DFT results

When a sheet of monoclinic ordered HfSSe$_{0.6}$Te$_{0.4}$ [Cm, No. 8] (1 layer thick) is calculated with rVV10, the formation energy is -1.28 eV/atom.
When a substitutional B impurity at the C site (site 2 of 3) in rhombohedral Zr$_{8}$C$_{5}$N$_{3}$ [R$\bar{3}$m, No. 166] (1-in-10 replacement) is calculated with SevenNet-l3i5 (machine-learned potential), the substitution energy is 0.61 eV.
We ran HSE06 on the (110) surface of Sn3AsTe2 [I4/mmm] (6.1 Å film) and found that its work function is 4.56 eV.
When a neutral Na monovacancy (site 2 of 2) in rhombohedral Na$_{4}$AgI$_{5}$ [R$\bar{3}$m, No. 166] (30 atoms/cell) is calculated with r²SCAN+rVV10, the net spin moment of the cell is 0.990 μB and the largest spin moment on one atom is 0.125 μB.
When the (100) surface of CaAg2SiSe4 [I222] (14.1 Å film) is calculated with MS-PBEl, the ionization potential is 4.95 eV.
When a (110)-oriented tetragonal ordered Hf$_{0.2}$Zr$_{0.8}$Zn surface [P4/mmm, No. 123] (d$_{slab}$ = 7.0 Å) is calculated with PBEsol, the surface energy is 1.88 J/m2.
When Ba2GeTe5 [Cm] is calculated with HSE06, the density of states within about 0.4 eV of the Fermi level is 0.088 states/eV per atom.
When rhombohedral CaAuAl$_{4}$Ge$_{2}$ [R$\bar{3}$m, No. 166] is calculated with PBEsol, the density of states within about 0.4 eV of the Fermi level is 0.199 states/eV per atom.
We ran r²SCAN+SOC on Nb2VWC3 [R3m] (remark: doubtful: it includes the strain energy of another functional's geometry) and found that its formation energy is -0.40 eV/atom.
When a (100)-oriented tetragonal KNa$_{2}$CrO$_{4}$ surface [I$\bar{4}$2m, No. 121] (d$_{slab}$ = 14.4 Å) is calculated with r2SCAN, the electron affinity is 3.73 eV.
When a substitutional Co impurity at the Sn site in černýite (Cu$_{2}$CdSnS$_{4}$) (1-in-4 replacement) is calculated with HSE06 (remark: doubtful: the moment doesn't fit the electron count, so bands are partly filled on this k-mesh), the calculated widest gap near the Fermi level is 1.056 eV, the calculated gap between filled and empty levels is 0.000 eV, the net spin moment of the cell is 2.75 μB and the largest spin moment on one atom is 2.395 μB. As measured, undoped Cu2CdSnS4 (I-42m) has a band gap of 1.38 eV.
We ran LDA on a sheet of h-W$_{2}$N$_{3}$ (N = 3 layers) and found that its work function is 7.36 eV.
When N substituting for O (next to 3 Zr) in PbZrO3 [P21/c] (1 in 24) is calculated with HSE06 (remark: doubtful), the calculated widest gap near the Fermi level is 2.202 eV.
We ran MACE-MPA-0 (machine-learned potential) on a neutral H interstitial in Ti6RuCu5 [Cm] (36-atom cell, from the pure elements) and found that its formation energy is -0.65 eV.
When tetragonal BaSrHfS$_{4}$ [I4mm, No. 107] is calculated with r2SCAN, the volume is 26.6 Å³/atom.
When a substitutional Bi impurity at the Ca site in rhombohedral Ca$_{3}$N$_{2}$ [R$\bar{3}$c, No. 167] (1-in-18 replacement) is calculated with LDA, the net spin moment of the cell is 1 μB and the largest spin moment on one atom is 0.186 μB.
We ran PBEsol on a substitutional Si impurity at the Ge site in triclinic Hf$_{3}$Ge [P1, No. 1] (1-in-8 replacement) and found that its density of states within about 0.4 eV of the Fermi level is 0.861 states/eV per atom.
When Mo substituting for V (site 2 of 4) in HfTa3V4C8 [Pm] (1 in 8) is calculated with r²SCAN+SOC, the density of states within about 0.4 eV of the Fermi level is 0.408 states/eV per atom.
We ran r2SCAN on orthorhombic ordered PbSnSe$_{0.5}$S$_{0.5}$Te [Pmm2, No. 25] and found that its mean distance from S to its 6 nearest neighbours is 3.067 Å.
We ran r2SCAN on Co4PdPt3 [Cm] and found that its calculated band gap is 0.00 eV.
We ran MS1 on Ti substituting for Ta in TaVAl6 [P4/mmm] (1 in 4) (remark: doubtful: it includes the strain energy of another functional's geometry) and found that its substitution energy is -0.34 eV.
When the (001) surface of SrAg2Te2 [C2/c] (10.1 Å film) is calculated with r2SCAN, the electron affinity is 3.02 eV.
When a (110)-oriented tetragonal Sc$_{3}$RuAg$_{2}$ surface [P4/mmm, No. 123] (d$_{slab}$ = 9.2 Å) is calculated with HSE06 (remark: doubtful: it includes the strain energy of another functional's geometry), the surface energy is 1.50 J/m2.
We ran HSE06+D3(BJ) on a substitutional Ir impurity at the Si site (site 2 of 2) in monoclinic SiSe$_{2}$ [P2$_{1}$/c, No. 14] (1-in-8 replacement) (remark: doubtful: this method may have relaxed the cell to another structure than the given one) and found that its substitution energy is 2.54 eV.
We ran r²SCAN+SOC on a neutral Hf monovacancy in tetragonal ordered Hf$_{0.5}$Ti$_{0.5}$CuGe$_{2}$ [P4mm, No. 99] (relative to the pure elements, supercell of 32 atoms) (remark: doubtful: it includes the strain energy of another functional's geometry) and found that its formation energy is 3.56 eV.
We ran sX-LDA on a (001)-oriented orthorhombic CdTe surface [Pnma, No. 62] (d$_{slab}$ = 15.3 Å) and found that its calculated smallest direct gap is 1.558 eV. Measurements on bulk CdTe (F-43m) find a band gap of 1.44 eV (298 K).
When Si substituting for Al (9-fold site) in La3NiAl5 [P31m] (1 in 15) is calculated with BEEF-vdW (remark: doubtful: it includes the strain energy of another functional's geometry), the substitution energy is -0.63 eV.
We ran HSE06 on the (110) surface of monoclinic ZrO2 [P21/c] (10.9 Å film) and found that its surface energy is 1.35 J/m2. When ZrO2 (monoclinic, P21/c) is measured, the mean surface energy is 2.9 J/m² (surface enthalpy, hydrated surface, averaged over facets, calorimetry on nanoparticles).
When the (110) surface of Mg2Si3O8 [C2/m] (4.7 Å film) is calculated with PBEsol, the calculated band gap is 4.06 eV.
When Sc3Sn4Si [P-6] is calculated with PET-OMAD-S (machine-learned potential), the formation energy is -0.50 eV/atom.
We ran BLYP on the (100) surface of CsSrCl3 [P4/mbm] (11.6 Å film) and found that its ionization potential is 6.07 eV.
When rhombohedral ordered ZnAl$_{1.5}$Ga$_{0.5}$Se$_{4}$ [R$\bar{3}$m, No. 166] is calculated with PBEsol, the shear modulus (Hill average) is 34.06 GPa, the Young's modulus (Hill average) is 88.50 GPa, the energy of mixing from ZnGa2Se4 and ZnAl2Se4 in the Fd-3m structure is 0.689 meV/atom, the Poisson's ratio (Hill average) is 0.299, the longitudinal speed of sound in a polycrystal is 4.819 km/s and the transverse speed of sound in a polycrystal is 2.579 km/s.